DFT results

At the GGA-PBE level, WGePt in Amm2 shows a density ρ of 15.51 g/cc.
At the r²SCAN level, Sc2Cd3SiO8 in Cm (remark: doubtful) shows a harmonic mean of the directional hole effective masses of 3.115 m_e.
At the LDA level, a 2D form of SnHfSe2Te2 shows an average DOS within approximately ±0.2 eV of the Fermi level of 0.266 states/eV per atom.
According to WC, MgSr2B2S6 in C2/m has a heat of formation of -1.31 eV/atom.
At the r²SCAN level, Ba2F2ClI in P4mm shows a calculated smallest valence-to-conduction band gap at the same k-point of 4.971 eV.
According to PBE0@PBE, GeSi2 in C2/m has a calculated band gap of 1.66 eV.
According to GGA-PBE, VTi2WO8 in C2/m (+1% biaxial strain in the (010) plane, other dimensions held) has a calculated band gap of 0.00 eV.
At the MACE-MPA-0+D3(BJ) (machine-learned potential) level, silver chloride in P63/mmc shows a heat of formation of -0.51 eV/atom. When AgCl (Fm-3m) is measured, the formation enthalpy is -127 kJ/mol (298.15 K).
According to LAK, selenium in C2/m (at 1 GPa) (remark: doubtful) has an average DOS within approximately ±0.2 eV of the Fermi level of 0.091 states/eV per atom.
According to rev-vdW-DF2, Pb2ZrTiO6 in P4mm (-1% biaxial strain in the (100) plane) (remark: doubtful) has an effective mass of electrons of 0.47 m_e.
According to GGA-PBE, In5Ba6N in R-3c (-3.6% biaxial strain in the (11-20) plane) has a cell length c of 43.06 Å, a density ρ of 5.514 g/cc, a mean nearest-neighbour (NN) spacing of 2.872 Å, a minimum distance from N to its nearest neighbors of 2.714 Å, a longest N bond length in the first coordination shell of 2.808 Å and a (11-20) out-of-plane strain of 3.527 %. Measurements on unstrained In5Ba6N (R-3c) find a = 8.234, c = 44.12 Å (293 K, diffraction).
According to r²SCAN, rutile nickel(II) fluoride in P42/mnm has an atomic volume of 11.0 A^3/atom. Experimentally, it has a volume of 11.11 Å³/atom (diffraction).